Calculations on a (10-10)-oriented surface of hexagonal GeSn (#194) (film thickness 14.2 Å) with DFT (r2SCAN) yield a vacuum work function of 4.46 eV.

Calculations on a (11-20)-oriented surface of rhombohedral BiGa2Sb (#160) (film thickness 6.7 Å) with DFT (PBE) yield an average nearest-neighbor distance of 2.716 Å, a slab thickness between the outermost nuclei of 5.095 Å and a shortest interatomic distance d_min of 2.684 Å.

Calculations on a (0 0 1)-oriented surface of delta-hafnium(III) nitride (film thickness 6.7 Å) with DFT (PBEsol) yield a density of states within about 0.2 eV of the Fermi energy of 0.325 states/eV per atom.

Calculations on Ge5SiN8 (I-4) with PBE+D3(BJ) yield a computed largest gap near EF of 2.282 eV and a computed E_LUMO − E_HOMO of 2.282 eV.

Calculations on a sheet of monoclinic Bi3SbTe6 (#6) (2L) with PBE+D3 (remark: doubtful) yield an ionization potential of 4.98 eV.

With PW91, we obtain for monoclinic Au2Cu3 (#12) a density of states within about 0.2 eV of the Fermi energy of 0.262 states/eV per atom.

Calculations on antimony substituting for tellurium (next to 6 Ge) in trigonal As2Ge2Te5 (#164) (1/20 substitution) with rev-vdW-DF2 (remark: doubtful) yield a unit-cell edge length c of 16.61 Å.

Calculations on silver substituting for cobalt in fluorite-type cobalt disilicide (1/8 substitution) with MS2 (remark: doubtful: it includes the strain energy of another functional's geometry) yield an energy of substitution of 2.87 eV.

With DFT (PBEsol), we obtain for hexagonal vanadium disilicide a formation enthalpy of -0.59 eV per atom. In the lab, VSi2 (P6222) shows a formation enthalpy of -125.6 kJ/mol (hexagonal).

With DFT (PBEsol), we obtain for the (11-20) surface of wurtzite AlSb (P63mc) (13.0 Å film) an ionization potential of 4.93 eV. In experiments on AlSb (F-43m), the ionisation energy is 5.2 eV.

Calculations on a (001) film of cobalt metal (thickness ~12 Å, Cu replacing the outermost Co atoms) with PW91 yield a density of states within about 0.2 eV of the Fermi energy of 1.082 states/eV per atom, a spin polarization P close to the Fermi level of -70.23 % and a largest atomic spin magnetic moment of 1.668 μB.

Calculations on a sheet of Al5Ga4In3Se10Te2 with PBE+D4 (remark: doubtful: it includes the strain energy of another functional's geometry) yield a formation enthalpy of -0.44 eV per atom.

With LAK, we obtain for a neutral aluminum-on-tantalum antisite defect in orthorhombic Al12NbTa2Ti (#47) (supercell of 32 atoms) (remark: doubtful: the average over energy may be far from the value at the Fermi level itself, and can even change the other way) a density of states within about 0.4 eV of the Fermi energy of 0.273 states/eV per atom.

Calculations on the (11-20) surface of SrZn2AsSb (P3m1) (8.7 Å film) with MACE-MPA-0 (machine-learned potential) yield a surface energy γ of 0.50 J m⁻².

With DFT (PBE), we obtain for the neutral vacancy in fcc palladium (27-site supercell, all Δμ = 0 relative to the elemental phases) an E_f of 1.29 eV. In the lab, Pd (Fm-3m) shows a vacancy formation energy of 1.85 eV (by positron annihilation).

With PW91, we obtain for cubic GaHg7Sr8 (#227) (far configuration) a density of states within about 0.4 eV of the Fermi energy of 0.658 states/eV per atom.

Calculations on arsenic substituting for sulfur in antifluorite dipotassium monosulfide (1/8 substitution) with PET-OMat-S (machine-learned potential) yield an energy of substitution of 2.80 eV.

With DFT (r2SCAN), we obtain for a neutral lead vacancy in rhombohedral Pb2SSe (#166) (supercell of 28 atoms) a computed largest gap near EF of 0.961 eV and a computed E_LUMO − E_HOMO of 0.000 eV. In experiments on undoped PbS0.5Se0.5 (alloy, Fm-3m), the band gap is 0.33 eV (300 K).

With DFT (PBE), we obtain for germanium substituting for phosphorus (next to 4 Ga) in orthorhombic AlGa3P4 (#38) (1/16 substitution) a cell parameter a of 3.880 Å, a unit cell dimension b of 7.827 Å, a unit-cell edge length c of 11.10 Å, a mean dopant-site bond length (CN = 4) of 2.452 Å and a ΔV_atom/V_atom of 0.919 %.

Calculations on a neutral silver-on-sodium antisite defect (site 1 of 2) in orthorhombic AgNa3S2 (#72) (24-site supercell, all Δμ = 0 relative to the elemental phases) with DFT (PBE) (remark: doubtful: it includes the strain energy of another functional's geometry) yield an E_f of 1.75 eV.

With DFT (r2SCAN), we obtain for triclinic MoTaW12 (#2) a theoretical density of 18.40 g/cm^3, an average nearest-neighbor distance of 2.736 Å, a cell parameter a of 5.263 Å, a unit cell dimension b of 5.263 Å, a unit-cell edge length c of 9.409 Å and a mean interatomic distance between molybdenum and its 8 nearest neighbouring atoms of 2.748 Å.

Calculations on fluorine substituting for oxygen (2-fold site) in orthorhombic BaO6PbZr2 (#25) (dopant: F, 8.33%) with DFT (PBE) yield a cell parameter a of 4.208 Å, a unit cell dimension b of 8.518 Å, a unit-cell edge length c of 4.236 Å, a mean dopant-site bond length (CN = 2) of 2.237 Å and a ΔV_atom/V_atom of 0.636 %.

With DFT (r2SCAN), we obtain for tetragonal AlGeO8SiTa (#119) (remark: doubtful: it includes the strain energy of another functional's geometry) a formation enthalpy of -2.63 eV per atom.

With vdW-DF-C09, we obtain for a (1 1 0)-oriented surface of tetragonal C2Hf3N2Ti (#99) (film thickness 4.5 Å) a vacuum work function of 2.72 eV.

Calculations on Zn substituting for Al in V2AlC MAX phase (P63/mmc) (1 in 8) with DFT (PBEsol) yield a density of states within about 0.4 eV of the Fermi energy of 0.553 states/eV per atom.

With DFT (PBE), we obtain for a (1 1 0)-oriented surface of zinc-blende magnesium selenide (film thickness 8.4 Å) a surface energy γ of 0.44 J m⁻².

With DFT (LDA), we obtain for the (010) surface of WTiO4 (Cmmm) (13.9 Å film) (remark: doubtful: it includes the strain energy of another functional's geometry) a surface energy γ of 1.03 J m⁻².

Calculations on a (1 1 0)-oriented surface of Co2Si-type distrontium germanide (film thickness 8.8 Å) with MACE-MPA-0+D3(BJ) (machine-learned potential) yield a surface energy γ of 0.70 J m⁻².

Calculations on GaAl2As3 (I-4m2) with rev-vdW-DF2 yield an average volume per atom of 23.6 Å3/atom.

Calculations on arsenic substituting for sulfur in 2H-tantalum disulphide (1/16 substitution) with PBE+D3(BJ) yield a density of states within about 0.4 eV of the Fermi energy of 0.644 states/eV per atom.

With DFT (PBEsol), we obtain for a neutral sulfur vacancy (site 1 of 2) in trigonal S2SeZn3 (#156) (supercell of 24 atoms) a computed largest gap near EF of 1.233 eV and a computed E_LUMO − E_HOMO of 1.233 eV.

Calculations on triclinic As5B2In4P (#1) with DFT (r2SCAN) (remark: doubtful: it includes the strain energy of another functional's geometry) yield an E_mix (ref. In2BAs3 and In2BP3, both Imm2) of -5.761 meV per atom.